| Formula | Space group | Theory | Remark | Result | observed |
|---|---|---|---|---|---|
| Cs2Rb2Se | R-3m | r²SCAN | - | E_f -0.7 eV per atom | - |
| BaY4Ge3Si2O17 | P2_1/m | HSE | - | E_f -2.9 eV per atom | - |
| beta-lithium metagallate | - | HSE | - | theoretical direct band gap 5.09 eV; mass density 4.18 g cm⁻³; energy relative to the most stable decomposition products -100 meV per atom | band gap = 5.6 eV (powder, optical band gap), density = 4.175 g/cm³ (orthorhombic) |
| TiNbGe4 | F222 | r²SCAN | - | magnetization M 0.0 μB per atom | - |
| Hf3Ni3AlGeAs | C222_1 | r²SCAN | - | modulus of rigidity (G) 88 GPa; elastic modulus 221 GPa | - |
| NdCoC2 | Amm2 | r²SCAN | 4f moments left out | magnetization M 0.0 μB per atom | - |
| CdGe4Si4S(11-20) slab | R3m | r²SCAN | - | surface energy 1.2 J m-2 | - |
| CeHf2O6 | P-31m | r²SCAN | - | modulus of rigidity (G) 69 GPa; elastic modulus 183 GPa | - |